DFT results

At the DFT-PBEsol level, Li2Ga2S3Se [C2] (+2.25% shear strain between [001] and [010]) shows a strain energy E_s of 0.725 meV/atom and a shear stress of 0.505 GPa.

At the DFT-r2SCAN level, VB₃ [R3̄m] shows a phonon-limited in-plane resistivity ρ_ab at 300 K of 35.95 μΩ-cm, a c-axis electron-phonon resistivity at 300 K of 36.40 μΩ-cm, an electron-phonon coupling parameter of 0.570 and a mean free path of electrons at 300 K of 4.736 nm.

According to rMS-RPBEl, B2 CuPd [Pm3̄m] has a calculated band gap E_g of 0.00 eV. Measurements on CuPd (Pm-3m) find a band gap of 0 eV (metallic, no gap).

According to DFT-HSE06, CdAu₂Zr₃ [P4/mmm] (fixed Zr₃Au₂In cell) has a density of electronic states g(E) within roughly 0.2 eV on either side of the Fermi level of 0.868 states/eV per atom.

According to DFT-r2SCAN, CsClF [I4/mmm] (remark: doubtful) has a hole effective mass (harmonic mean over directions) of 5.152 mₑ.

According to DFT-PBEsol, Zn₂Ta [I4/mmm] has a lowest zone-center optical phonon frequency (negative if imaginary) of 132.6 cm-1, a phonon-limited in-plane resistivity ρ_ab at 300 K of 7.469 μΩ-cm, a c-axis electron-phonon resistivity at 300 K of 28.07 μΩ-cm, an electron-phonon coupling parameter of 0.262 and a mean free path of electrons at 300 K of 14.49 nm.

At the MS-B86bl level, Au3Cd [Pm-3m] (remark: doubtful) shows an average v_F of 11.01 10⁵ m/s.

At the DD-RSH-CAM level, ZnPSeS₂ [P1̄] shows a calculated band gap E_g of 3.36 eV.

At the DFT-PBEsol level, Al₃InSc₂N₆ [P3̄m1] shows a m_e* of 0.45 mₑ.

According to PET-OMat-S (machine-learned potential), Zr5TiSn2 [I4/mmm] has an enthalpy of formation of -0.34 eV/atom.

According to Hartree-Fock, Al₂In₂NP₃ [P3m1] has a calculated band gap E_g of 5.39 eV.

According to SCAN0, MgGeN2 [R3m] has a calculated lowest direct band-gap energy E_dir of 2.387 eV. In experiments on MgGeN2 (Pna21), the band gap is 4.28 eV (film, optical transmittance).